Computed values

orthorhombic TiVO4 (010) (space group Cmmm, no. 65), 6.4 Å thick film
functional: r2SCAN meta-GGA
max. atomic spin moment ms: 0.779 μB

NaCrSe2 (space group R-3m), (11-20) surface, 7.6 Å film
functional: DFT-LDA
max. atomic spin moment ms: 3.072 μB

tetragonal TiBrCl (100) (space group P4/nmm, no. 129), 9.2 Å thick film
functional: GGA-PBEsol
max. atomic spin moment ms: 1.659 μB

monoclinic MnPS3 (space group C2/m, no. 12)
functional: optB88-vdW
remark: not the ground state
max. atomic spin moment ms: 4.427 μB
lab value: ordered moment 4.43 μB (for Mn, by neutron diffraction)

Mn3PdTe4 (space group C2/m)
functional: HSE06 hybrid DFT
max. atomic spin moment ms: 4.390 μB

monoclinic Ge5SnN8 (space group Pm, no. 6), neutral missing N atom (v_N) (site 5 of 8), supercell of 28 atoms
functional: r2SCAN meta-GGA
max. atomic spin moment ms: 0.088 μB

tetragonal Pb2ZrTiO6 (space group P4mm, no. 99), In dopant on a Pb site (In_Pb), 1 of 6 replaced
functional: r2SCAN meta-GGA
remark: doubtful
max. atomic spin moment ms: 0.166 μB

cubic Cs2MnF6 (space group Fm-3m, no. 225)
functional: GGA-PBE
max. atomic spin moment ms: 2.831 μB

Sb6SSe4Te4, Si dopant on a Sb site (Si_Sb) (site 3 of 4) in a sheet, dopant: Si, 16.7%
functional: r²SCAN+D3(BJ)-ATM
max. atomic spin moment ms: 0.163 μB